With r²SCAN, we obtain for Ga7P3As3Sb (R3m) (+2.4% [0001] uniaxial strain) a lowest q = 0 optical phonon frequency ν_opt (minus sign if imaginary) of 36.02 cm-1. Calculations on TaMo5 (Cmmm) (biaxially strained by +1% in the (001) plane) with EAM (force field) yield a lowest q = 0 optical phonon frequency ν_opt (minus sign if imaginary) of 140.1 cm-1. With MACE-MPA-0 (machine-learned potential), we obtain for NiSbO2 (C2221) (+1% uniaxial strain along [100]) (remark: doubtful: it relaxed to a cell whose proportions differ from the given one's by over 8%) a lowest q = 0 optical phonon frequency ν_opt (minus sign if imaginary) of -108.4 cm-1. Calculations on Sc2PbSnO6 (R3) (biaxially strained by +1% in the (0001) plane) with GGA-PBEsol yield a lowest q = 0 optical phonon frequency ν_opt (minus sign if imaginary) of 79.17 cm-1. With r²SCAN, we obtain for Nb2Pd (I4/mcm) (biaxially strained by -2.4% in the (001) plane) a lowest q = 0 optical phonon frequency ν_opt (minus sign if imaginary) of 80.08 cm-1. With r²SCAN, we obtain for Rb2Cu2OSe (Amm2) a lowest q = 0 optical phonon frequency ν_opt (minus sign if imaginary) of -28.90 cm-1, a relative permittivity εr (electronic contribution, averaged over directions) of 3.858 and a polarization-averaged long-wavelength refractive index of 1.964. With MACE-MPA-0 (machine-learned potential), we obtain for LiZn2ScSe4 (I-42m) (in the LiZn2GaSe4 lattice) a lowest q = 0 optical phonon frequency ν_opt (minus sign if imaginary) of 57.04 cm-1. Calculations on Au3CuCl4 (I-42m) (in the Ag3CuCl4 lattice) with GGA-PBEsol yield a lowest q = 0 optical phonon frequency ν_opt (minus sign if imaginary) of -69.31 cm-1. With r²SCAN, we obtain for Pt3CuAl2 (P3m1) (biaxially strained by +3.6% in the (0001) plane) a lowest q = 0 optical phonon frequency ν_opt (minus sign if imaginary) of 36.96 cm-1. With rVV10, we obtain for Sr2TeBr2 (R-3m) a lowest q = 0 optical phonon frequency ν_opt (minus sign if imaginary) of 55.09 cm-1. Calculations on GaAlP2 (P-4m2) with GGA-PBEsol yield a lowest q = 0 optical phonon frequency ν_opt (minus sign if imaginary) of 116.5 cm-1, an isotropic average of the lattice thermal conductivity tensor at 300 K of 46.40 W/m·K, a lattice thermal conductivity perpendicular to the c axis at 300 K of 48.99 W/m·K, a lattice thermal conductivity κL along c at 300 K of 41.22 W/m·K and an average lattice thermal conductivity of the isotopically pure crystal at 300 K of 47.48 W/m·K. Calculations on anatase-type stannic oxide with r²SCAN yield a lowest q = 0 optical phonon frequency ν_opt (minus sign if imaginary) of 150.8 cm-1. With r²SCAN, we obtain for SrSnF6 (R-3m) a lowest q = 0 optical phonon frequency ν_opt (minus sign if imaginary) of -67.97 cm-1, a relative permittivity εr (electronic contribution, averaged over directions) of 2.251, a polarization-averaged long-wavelength refractive index of 1.500 and an extraordinary minus ordinary refractive index of 0.031. Calculations on CdSnAsSb (I2_12_12_1) with GGA-PBEsol yield a lowest q = 0 optical phonon frequency ν_opt (minus sign if imaginary) of 32.99 cm-1, an isotropic average of the lattice thermal conductivity tensor at 300 K of 3.928 W/m·K and an average lattice thermal conductivity of the isotopically pure crystal at 300 K of 3.961 W/m·K. With PET-OMat-S (machine-learned potential), we obtain for Ba2V3O9 (P2_1) ([001] axis strained by +2.25%, remaining dimensions unchanged) a lowest q = 0 optical phonon frequency ν_opt (minus sign if imaginary) of 53.70 cm-1. Calculations on Ta3MoW4 (Cmmm) with PET-MAD-S 1.6 (machine-learned potential) yield a lowest q = 0 optical phonon frequency ν_opt (minus sign if imaginary) of 118.6 cm-1. Calculations on La2YScO6 (P-6m2) with GGA-PBEsol yield a lowest q = 0 optical phonon frequency ν_opt (minus sign if imaginary) of 88.37 cm-1, a relative permittivity εr (electronic contribution, averaged over directions) of 3.846, a polarization-averaged long-wavelength refractive index of 1.961 and an extraordinary minus ordinary refractive index of 0.269. With GGA-PBEsol, we obtain for WSi2C3 (Imm2) (-0.75% [001] uniaxial strain) a lowest q = 0 optical phonon frequency ν_opt (minus sign if imaginary) of 168.2 cm-1. With r²SCAN, we obtain for Ga7P2As2Sb3 (I-4m2) a lowest q = 0 optical phonon frequency ν_opt (minus sign if imaginary) of 43.53 cm-1, an isotropic average of the lattice thermal conductivity tensor at 300 K of 18.14 W/m·K, a lattice thermal conductivity perpendicular to the c axis at 300 K of 21.84 W/m·K and an average lattice thermal conductivity of the isotopically pure crystal at 300 K of 18.52 W/m·K. With PET-OMAD-S (machine-learned potential), we obtain for TaNb4Mo (Cmmm) ([100] axis strained by +2%, remaining dimensions unchanged) a lowest q = 0 optical phonon frequency ν_opt (minus sign if imaginary) of 106.0 cm-1. Calculations on Y2S2Se (Immm) with PET-OMAD-S (machine-learned potential) yield a lowest q = 0 optical phonon frequency ν_opt (minus sign if imaginary) of 55.72 cm-1. With AM05, we obtain for half-Heusler TiPdGe a lowest q = 0 optical phonon frequency ν_opt (minus sign if imaginary) of 207.5 cm-1, a relative permittivity εr (electronic contribution, averaged over directions) of 21.55, a polarization-averaged long-wavelength refractive index of 4.643 and an extraordinary minus ordinary refractive index of 0.000. With r²SCAN, we obtain for AgCuAl2Se4 (I-4) (at 4 GPa) a lowest q = 0 optical phonon frequency ν_opt (minus sign if imaginary) of 34.75 cm-1. Calculations on Zr4C5 (I4/m) with GGA-PBEsol yield a lowest q = 0 optical phonon frequency ν_opt (minus sign if imaginary) of 180.0 cm-1. With r²SCAN, we obtain for BeZn2CdSe4 (P-42m) a lowest q = 0 optical phonon frequency ν_opt (minus sign if imaginary) of 59.26 cm-1, a relative permittivity εr (electronic contribution, averaged over directions) of 6.237 and a polarization-averaged long-wavelength refractive index of 2.497. With GGA-PBEsol, we obtain for tetraindium tritelluride (R-3m) (in the Bi4Te3 lattice) a lowest q = 0 optical phonon frequency ν_opt (minus sign if imaginary) of 24.00 cm-1. With GGA-PBEsol, we obtain for Mg3BeN2O (P4/mmm) a lowest q = 0 optical phonon frequency ν_opt (minus sign if imaginary) of 179.1 cm-1, a relative permittivity εr (electronic contribution, averaged over directions) of 4.787, an isotropic average of the lattice thermal conductivity tensor at 300 K of 17.65 W/m·K, a lattice thermal conductivity perpendicular to the c axis at 300 K of 20.94 W/m·K, a lattice thermal conductivity κL along c at 300 K of 11.07 W/m·K and an average lattice thermal conductivity of the isotopically pure crystal at 300 K of 18.45 W/m·K. Calculations on Ti6Nb3NiPd2 (Cmmm) with GGA-PBEsol yield a lowest q = 0 optical phonon frequency ν_opt (minus sign if imaginary) of 82.51 cm-1. With PBEsol+D3, we obtain for Ag2ZnSiS4 (Pmn21) a lowest q = 0 optical phonon frequency ν_opt (minus sign if imaginary) of 19.46 cm-1. With HSE, we obtain for CoPt2Cu (Pmmm) a lowest q = 0 optical phonon frequency ν_opt (minus sign if imaginary) of 79.11 cm-1. Experiment gives unstrained LuTaO4 (M'-type fergusonite, P2/a, P2/c) an electronic permittivity of 4.18 (ceramic, 300 K, infrared reflectivity fit). With GGA-PBEsol, we obtain for M-type lutetium tantalate (under biaxial strain of -2.4% in the (001) plane, other dimensions fixed) a lowest q = 0 optical phonon frequency ν_opt (minus sign if imaginary) of 115.5 cm-1, a relative permittivity εr (electronic contribution, averaged over directions) of 4.930 and a polarization-averaged long-wavelength refractive index of 2.220. Calculations on CdI2-type silicon disulfide with rev-vdW-DF2 yield a lowest q = 0 optical phonon frequency ν_opt (minus sign if imaginary) of 228.6 cm-1.